Calculated properties

formula  space group  functional  atomic volume [Å3/atom]  measured
PtAl3  P-3m1  DFT (PBEsol)  15.6  -
Ti2SiGe  Pmmm  PET-OMAD-S (machine-learned potential)  14.8  -
L12 Pd3Au  Pm-3m  DFT (PBEsol)  15.1  -
Zr2TaIn  P4/mmm  PET-OMat-S (machine-learned potential)  21.5  -
Ca2ScSe3  C2/m  DFT (r2SCAN)  23.8  -
PtN2  Pa-3  PET-MAD-S 1.6 (machine-learned potential)  9.4  -
KBaSb  P63/mmc  MN15  39.7  -
Zr2TiAuN  P4/mmm  DFT (r2SCAN)  16.4  -
LiGaSeS  I2_12_12_1  rSCAN  21.5  -
AgInTe2 (silver indium ditelluride)  I-42d  OFR2  33.1  volume = 33.02 Å³/atom (diffraction)
BaMgPt2In  F222  HISS+SOC  23.3  -
Sr2SiAl7  P-4m2  DFT (LDA)  21.0  -